Computed values

G0W0@r2SCAN gives wurtzite ZnSe (P63mc) a minimum direct band gap Eg (G0W0 on r2SCAN) of 2.77 eV and a ΔEg (direct minus fundamental, G0W0 from r²SCAN) of 0.00 eV. Experiment gives it a band gap of 2.8 eV (wurtzite, 300 K, direct).

G0W0@r2SCAN gives NaTiO5P (Cc) a minimum direct band gap Eg (G0W0 on r2SCAN) of 5.76 eV and a ΔEg (direct minus fundamental, G0W0 from r²SCAN) of 0.08 eV.

G0W0@r2SCAN gives KGe3TaO9 (P-6c2) a minimum direct band gap Eg (G0W0 on r2SCAN) of 6.70 eV and a ΔEg (direct minus fundamental, G0W0 from r²SCAN) of 0.15 eV.

G0W0@r2SCAN predicts that alpha-MoZnO4 has a minimum direct band gap Eg (G0W0 on r2SCAN) of 5.99 eV and a ΔEg (direct minus fundamental, G0W0 from r²SCAN) of 0.06 eV. In experiments on MoZnO4 (P-1), the optical gap is 3.96 eV (roughly, as the cut-off of a 2 mm thickness, at an unstated temperature, by optical transmission, on a single crystal).

G0W0@r2SCAN predicts that Ga3AsS3 (Pmn21) (start: r²SCAN) has a minimum direct band gap Eg (G0W0 on r2SCAN) of 2.28 eV and a ΔEg (direct minus fundamental, G0W0 from r²SCAN) of 0.00 eV.

G0W0@r2SCAN gives ZnAlAsTe (R3m) a minimum direct band gap Eg (G0W0 on r2SCAN) of 2.22 eV and a ΔEg (direct minus fundamental, G0W0 from r²SCAN) of 0.00 eV.

G0W0@r2SCAN predicts that GeTe (Imm2) (start: r²SCAN) has a minimum direct band gap Eg (G0W0 on r2SCAN) of 0.83 eV and a ΔEg (direct minus fundamental, G0W0 from r²SCAN) of 0.10 eV.

G0W0@r2SCAN gives Zn2HgS3 (Cc) a minimum direct band gap Eg (G0W0 on r2SCAN) of 2.30 eV and a ΔEg (direct minus fundamental, G0W0 from r²SCAN) of 0.00 eV.

G0W0@r2SCAN predicts that HgGaBSe4 (I-4) (start: r²SCAN) has a minimum direct band gap Eg (G0W0 on r2SCAN) of 2.24 eV and a ΔEg (direct minus fundamental, G0W0 from r²SCAN) of 0.01 eV.

G0W0@r2SCAN predicts that AlHg3OF7 (P3m1) has a minimum direct band gap Eg (G0W0 on r2SCAN) of 4.11 eV and a ΔEg (direct minus fundamental, G0W0 from r²SCAN) of 0.25 eV.

G0W0@r2SCAN predicts that CrZnO4 (Cmcm) (start: r²SCAN) has a minimum direct band gap Eg (G0W0 on r2SCAN) of 3.85 eV and a ΔEg (direct minus fundamental, G0W0 from r²SCAN) of 0.00 eV.

G0W0@r2SCAN predicts that RbHTeO3 (Pc) has a minimum direct band gap Eg (G0W0 on r2SCAN) of 5.48 eV and a ΔEg (direct minus fundamental, G0W0 from r²SCAN) of 0.00 eV.

G0W0@r2SCAN gives LiNa2Sb (P63/mmc) (start: r²SCAN) a minimum direct band gap Eg (G0W0 on r2SCAN) of 1.83 eV and a ΔEg (direct minus fundamental, G0W0 from r²SCAN) of 0.00 eV.

G0W0@r2SCAN gives TaHo3O7 (C2221) (remark: 4f levels left out) a minimum direct band gap Eg (G0W0 on r2SCAN) of 5.96 eV and a ΔEg (direct minus fundamental, G0W0 from r²SCAN) of 0.21 eV.

G0W0@r2SCAN predicts that ScSbO4 (P2/c) has a minimum direct band gap Eg (G0W0 on r2SCAN) of 5.31 eV and a ΔEg (direct minus fundamental, G0W0 from r²SCAN) of 0.04 eV.

G0W0@r2SCAN gives Rh2ZnO4 (Fd-3m) a minimum direct band gap Eg (G0W0 on r2SCAN) of 2.34 eV and a ΔEg (direct minus fundamental, G0W0 from r²SCAN) of 0.00 eV. Experimentally, it has a band gap of 2.1 eV (normal spinel, approximate value, ligand-field gap).

G0W0@r2SCAN predicts that BaNaRbH4 (I4mm) (start: r²SCAN) has a minimum direct band gap Eg (G0W0 on r2SCAN) of 5.65 eV and a ΔEg (direct minus fundamental, G0W0 from r²SCAN) of 0.11 eV.

G0W0@r2SCAN predicts that Zn2LiBO4 (I-42m) has a minimum direct band gap Eg (G0W0 on r2SCAN) of 5.84 eV and a ΔEg (direct minus fundamental, G0W0 from r²SCAN) of 0.15 eV.

G0W0@r2SCAN predicts that Na2MgZnP2 (Ibam) (start: r²SCAN) has a minimum direct band gap Eg (G0W0 on r2SCAN) of 2.54 eV and a ΔEg (direct minus fundamental, G0W0 from r²SCAN) of 0.00 eV.

G0W0@r2SCAN predicts that H2O (Cmc21) has a minimum direct band gap Eg (G0W0 on r2SCAN) of 10.13 eV and a ΔEg (direct minus fundamental, G0W0 from r²SCAN) of 0.18 eV. In experiments on H2O (ice, P63/mmc), the optical gap is 7.4 eV (ultraviolet absorption edge).

G0W0@r2SCAN gives K5Au2AsO4 (P-42m) (start: r²SCAN) a minimum direct band gap Eg (G0W0 on r2SCAN) of 2.62 eV and a ΔEg (direct minus fundamental, G0W0 from r²SCAN) of 0.02 eV.

G0W0@r2SCAN predicts that SrLiN (P4/nmm) (start: r²SCAN) has a minimum direct band gap Eg (G0W0 on r2SCAN) of 1.97 eV and a ΔEg (direct minus fundamental, G0W0 from r²SCAN) of 0.00 eV.

G0W0@r2SCAN gives BaPb3S4 (Pm-3m) (start: r²SCAN) a minimum direct band gap Eg (G0W0 on r2SCAN) of 1.28 eV and a ΔEg (direct minus fundamental, G0W0 from r²SCAN) of 0.00 eV.

G0W0@r2SCAN gives CdSbS2Br (C2/m) (start: r²SCAN) a minimum direct band gap Eg (G0W0 on r2SCAN) of 2.56 eV and a ΔEg (direct minus fundamental, G0W0 from r²SCAN) of 0.02 eV.

G0W0@r2SCAN gives Li3AgS2 (Ibam) (start: r²SCAN) a minimum direct band gap Eg (G0W0 on r2SCAN) of 3.59 eV and a ΔEg (direct minus fundamental, G0W0 from r²SCAN) of 0.00 eV.

G0W0@r2SCAN predicts that SnTi4Na4O12 (P3) (start: r²SCAN) has a minimum direct band gap Eg (G0W0 on r2SCAN) of 4.82 eV and a ΔEg (direct minus fundamental, G0W0 from r²SCAN) of 0.02 eV.

G0W0@r2SCAN predicts that CaTeO4 (Pbcn) has a minimum direct band gap Eg (G0W0 on r2SCAN) of 5.33 eV and a ΔEg (direct minus fundamental, G0W0 from r²SCAN) of 0.00 eV.

G0W0@r2SCAN predicts that ordered Sr0.5Ca0.5As (P-62m) has a minimum direct band gap Eg (G0W0 on r2SCAN) of 1.88 eV and a ΔEg (direct minus fundamental, G0W0 from r²SCAN) of 0.84 eV.

G0W0@r2SCAN predicts that γ-InSe (R3m) has a minimum direct band gap Eg (G0W0 on r2SCAN) of 1.45 eV and a ΔEg (direct minus fundamental, G0W0 from r²SCAN) of 0.00 eV. Experiment gives InSe (R3m) a smallest direct gap of 1.35 eV (rhombohedral).

G0W0@r2SCAN predicts that CsSiCl3 (R3m) has a minimum direct band gap Eg (G0W0 on r2SCAN) of 4.39 eV and a ΔEg (direct minus fundamental, G0W0 from r²SCAN) of 0.00 eV.

G0W0@r2SCAN predicts that Pb2Cs2ClF5 (Imm2) (start: r²SCAN) has a minimum direct band gap Eg (G0W0 on r2SCAN) of 5.63 eV and a ΔEg (direct minus fundamental, G0W0 from r²SCAN) of 0.00 eV.

G0W0@r2SCAN gives Mg2Ga2Se5 (P-3m1) a minimum direct band gap Eg (G0W0 on r2SCAN) of 1.98 eV and a ΔEg (direct minus fundamental, G0W0 from r²SCAN) of 0.00 eV.